RS-DDH gives orthorhombic ordered Mg₀.₂₅Zn₀.₇₅O (Cmmm, no. 65) (-1.2% uniaxial strain along [100]) a computed minimum direct band gap of 3.559 eV. As measured, Mg0.25Zn0.75O (alloy, wurtzite, P63mc) has a band gap of 3.8 eV (film, 300 K, optical absorption).
MS-PBEl gives orthorhombic Al1 B2 Ga2 N5 (Imm2, no. 44) a computed minimum direct band gap of 3.249 eV.
DFT (PBEsol) predicts that trigonal Mg1 Se3 Te1 Zn3 (P3m1, no. 156) (+1% biaxial strain in the (11-20) plane, other dimensions held) has a computed minimum direct band gap of 0.460 eV.
DD-RSH-CAM gives monoclinic Cd1 S1 Se1 Zn1 (Cm, no. 8) a computed minimum direct band gap of 2.553 eV. In experiments on Cd0.5Zn0.5S0.5Se0.5 (wurtzite, P63mc), the band gap is 2.43 eV (film, 300 K, optical transmission).
HSE06 hybrid DFT gives GaVO4 (I41/amd) (on the lattice of ScVO4) a computed minimum direct band gap of 4.038 eV.
GW (G₀W₀@PBEsol) predicts that cubic Ir1 Nb1 Pb1 (F-43m, no. 216) has a computed minimum direct band gap of 1.845 eV.
PBE0 gives tetragonal As4 Cd1 Ge2 Mg1 (I-4, no. 82) (-1% uniaxial strain along [100]) a computed minimum direct band gap of 1.690 eV, a strain energy per atom of 0.469 meV per atom and a uniaxial normal stress (compression negative) of -0.595 GPa.
HISS predicts that orthorhombic As3 Ga2 In1 (Pmm2, no. 25) has a computed minimum direct band gap of 1.171 eV.
B3PW91 gives orthorhombic Li₂NiO₂ a computed minimum direct band gap of 4.218 eV.
HSE12 predicts that cubic Bi1 Nb1 Os1 (F-43m, no. 216) has a computed minimum direct band gap of 2.369 eV, an isotropic shear modulus μ (Hill approximation) of 69.23 GPa, a polycrystalline Young's modulus (Hill) of 185.7 GPa, a C11 of 301.9 GPa, a C12 of 141.1 GPa and a C44 of 62.66 GPa.
HSEsol gives orthorhombic ordered Cd₀.₅Zn₀.₅S (Pmn2₁, no. 31) a computed minimum direct band gap of 2.396 eV.
HSE06 hybrid DFT gives trigonal Ga1 In2 P3 (P3m1, no. 156) (-1.5% biaxial strain in the (0001) plane) a computed minimum direct band gap of 1.484 eV.
HSE06 hybrid DFT gives trigonal F6 Ge1 In1 Li1 (P312, no. 149) a computed minimum direct band gap of 5.122 eV.
DFT (PBEsol) predicts that monoclinic Cu1 S1 Se2 Sn1 Y1 (Cc, no. 9) (+1.2% biaxial strain in the (100) plane) has a computed minimum direct band gap of 1.214 eV.
r2SCAN meta-GGA predicts that SrNiF6 (R-3m) (at 4 GPa) has a computed minimum direct band gap of 2.151 eV.
HSE06 hybrid DFT gives orthorhombic Al2 N1 P1 (Pmn2₁, no. 31) (on the lattice of Ga2NP) a computed minimum direct band gap of 1.026 eV.
evGW@r²SCAN gives Mg4SeTe3 (I-42m) a computed minimum direct band gap of 4.016 eV.
GW (G₀W₀@r²SCAN) gives AlB2N3 (P3m1) a computed minimum direct band gap of 6.177 eV.
PBEsol+D3(BJ) predicts that orthorhombic Be2 Cd2 S1 Te3 (Pmm2, no. 25) (on the lattice of Be2Hg2STe3) has a computed minimum direct band gap of 1.045 eV.
HSE06 hybrid DFT gives orthorhombic perovskite MgGeO₃ a computed minimum direct band gap of 5.080 eV. Experiment gives MgGeO3 (Pbca) an optical gap of 5.68 eV (polycrystal, 295 K, diffuse reflectance).
LDA (VWN) gives cubic perovskite CaSnO₃ a computed minimum direct band gap of 2.746 eV.
TASK gives monoclinic Al1 Cd1 Cu1 Se3 (Cm, no. 8) a computed minimum direct band gap of 1.304 eV.
SCAN gives tetragonal ordered Sr₀.₂₅Ca₀.₇₅S (P4/mmm, no. 123) a computed minimum direct band gap of 2.831 eV.
CAM-B3LYP gives tetragonal In2 Li1 Sb1 Te2 (I-4m2, no. 119) a computed minimum direct band gap of 3.391 eV.